Calculated properties

Within PBE, GeV2Te4 (I-4m2, #119) (using the GeSb2Te4 cell parameters) is found to have a calculated electronic band gap of 0.00 eV.
A sheet of InS (on the lattice of InSe) was studied in LDA, where its calculated smallest valence-to-conduction band gap at the same k-point equals 1.396 eV.
Cu2NCl (P42, #77) was studied in SevenNet-l3i5 (machine-learned potential), where its V/N equals 16.8 Å³ per atom.
Within HSE06, bismuth scandium oxide (BiScO3) (P4mm, #99) is found to have a calculated smallest valence-to-conduction band gap at the same k-point of 3.325 eV.
Within PBEsol, V2O5 (I4/mmm) (at 16 GPa) is found to have a cell length a of 4.898 angstrom, a cell parameter along the c axis of 7.950 angstrom, a crystal density of 3.166 g/cm³, an average nearest-neighbour interatomic distance of 1.725 angstrom, a shortest V nearest-neighbour distance of 1.679 angstrom and a distance from vanadium to the furthest atom in its first coordination sphere of 1.759 angstrom. Measurements on V2O5 (Pmmn) at ambient pressure find a density of 3.4 g/cm³ (given as relative density).
Within PET-OMAD-S (machine-learned potential), lead aluminum zirconium oxide (PbAl2ZrO6) (P4/mmm, #123) (at 16 GPa) is found to have a V/N of 9.5 Å³ per atom.
Within PBEsol, Cd3ZnS2Se2 (Pm) (+2.4% biaxial strain in the (001) plane) is found to have a cell length a of 7.327 angstrom, a b-axis length of 4.227 angstrom, a cell parameter along the c axis of 7.076 angstrom, a crystal density of 5.051 g/cm³, an average nearest-neighbour interatomic distance of 2.477 angstrom and a shortest S nearest-neighbour distance of 2.365 angstrom.
Within PBE+D3(BJ), Re2SSe2Te (P3m1, #156) is found to have a V/N of 19.6 Å³ per atom.
Within PBE, lead tin titanium oxide (Pb2SnTiO6) (P4/mmm, #123) is found to have a calculated electronic band gap of 1.81 eV.
W2N (P-31m) was studied in PW91 (remark: doubtful), where its D(E) averaged from about 0.2 eV below to about 0.2 eV above EF equals 0.520 states/eV per atom.
Si2CSn (Pmm2, #25) (at 3 GPa) was studied in PBEsol, where its calculated electronic band gap equals 0.00 eV.
InAu3O2 (R-3m) was studied in SevenNet-0 (machine-learned potential) (remark: doubtful: it relaxed to a cell whose proportions differ from the given one's by over 8%), where its lowest optical-branch frequency at the BZ center (negative for an imaginary mode) equals -86.45 1/cm.
Within PBE+D3, K4I3Cl (Pm-3m) (remark: doubtful: it includes the strain energy of another functional's geometry) is found to have a formation energy of -1.86 eV/atom.
Within PBE+D3(BJ), NbSSe (P-6m2, #187) is found to have a D(E) averaged from about 0.2 eV below to about 0.2 eV above EF of 0.898 states/eV per atom.
Ru2CuAl6 intermetallic (C2/m, #12) was studied in PET-OMAD-S (machine-learned potential), where its formation energy equals -0.45 eV/atom.
hafnium zirconium titanium silicide (HfZr4Ti3Si8) (Pm, #6) (-1.5% (001) biaxial strain) was studied in PBE, where its distance from titanium to the furthest atom in its first coordination sphere equals 2.839 angstrom and its strain along the (001) plane normal equals 0.789 %.
InGaAlP3 (Imm2) was studied in PBEsol+D3(BJ) (remark: doubtful: it includes the strain energy of another functional's geometry), where its formation energy equals -0.33 eV/atom.
Within PBEsol, WMoO6 (P21/m) (remark: without LO-TO splitting) is found to have an ω_max(Γ) of 1020 1/cm.
Within BLYP, rhenium silicide (Re3Si) (Pm-3n, #223) is found to have a V/N of 15.1 Å³ per atom.
Within PET-MAD-S 1.6 (machine-learned potential), wurtzite InSb (P63mc, #186) (Cmc2₁ starting structure) is found to have an elastic stiffness c44 of 16.49 GPa, an energy relative to wurtzite of 0.00 meV atom⁻¹, a Poisson's ratio (Hill) of 0.298, a Vickers hardness (empirical model) of 3.078 GPa, a longitudinal wave speed cL in a polycrystal of 3.552 km/s and an isotropic aggregate VS of 1.905 km/s. In experiments on InSb (F-43m), the Knoop hardness is 2.16 GPa, the longitudinal speed of sound is 3.8 km/s and the transverse speed of sound is 1.91 km/s (293 K). In experiments on InSb (sphalerite, F-43m), the Poisson's ratio is 0.27.
ceria (CeO2) was studied in PBEsol, where its calculated electronic band gap equals 1.96 eV. In experiments on it, the band gap is 3.23 eV (fluorite, diffuse reflectance).
Within PBEsol, calcium lead zirconium oxide (CaPbZr2O6) (Pmm2, #25) is found to have a formation energy of -2.93 eV/atom.
Ru2PtNi intermetallic (Pmmm, #47) was studied in LDA, where its D(E) averaged from about 0.2 eV below to about 0.2 eV above EF equals 1.462 states/eV per atom and its mean Fermi speed equals 2.891 10⁵ m/s.
ordered Cd0.8Zn0.2Se (Imm2, #44) was studied in PBE, where its lowest optical-branch frequency at the BZ center (negative for an imaginary mode) equals 35.17 1/cm.
Sb2S3 (C2/m, #12) was studied in PET-OMat-S+D3(BJ) (machine-learned potential), where its formation energy equals -0.34 eV/atom. Experiment gives Sb2S3 (Pnma) a formation enthalpy of -157.7 kJ/mol, or -0.3269 eV/atom (298 K).
BaIn2SbP (P63mc, #186) was studied in PBE (remark: without LO-TO splitting), where its ω_max(Γ) equals 222 1/cm.
Within PET-MAD-S 1.6 (machine-learned potential), ordered AlAs0.75Sb0.25 (Pmm2, #25) (-2.4% (100) biaxial strain) is found to have a V/N of 23.7 Å³ per atom.
TiNi2Al (Fm-3m) was studied in MACE-MPA-0 (machine-learned potential), where its V/N equals 12.7 Å³ per atom.
Within rigid-ion Morse (force field), TiSi3O8 (P3m1, #156) (under uniaxial strain of -1.2% in the [1-100] direction) is found to have a V/N of 17.5 Å³ per atom.
bismuth aluminum oxide (BiAlO3) (R3m, #160) (at 5 GPa) was studied in PBE, where its V/N equals 11.0 Å³ per atom.
PdNi6 intermetallic (Immm, #71) was studied in PBEsol, where its cell length a equals 2.528 angstrom, its b-axis length equals 3.460 angstrom, its cell parameter along the c axis equals 17.68 angstrom, its crystal density equals 9.848 g/cm³, its average nearest-neighbour interatomic distance equals 2.433 angstrom and its shortest Ni nearest-neighbour distance equals 2.414 angstrom.
lanthanum iron silicide (LaFe2Si2) (I4/mmm, #139) was studied in RPBE, where its D(E) averaged from about 0.2 eV below to about 0.2 eV above EF equals 0.764 states/eV per atom.